Calculated properties

NiB in Pnma was studied in DFT-PBEsol, where its volume equals 7.9 Å³ per atom. Experiment gives NiB (Cmcm) a volume of 8.02 Å³/atom (diffraction).
Co8 Pd1 Ru1 in P2/m, monoclinic (m/n superlattice, m = 1, n = 1) was studied in MACE-MPA-0 (machine-learned potential), where its volume equals 11.8 Å³ per atom.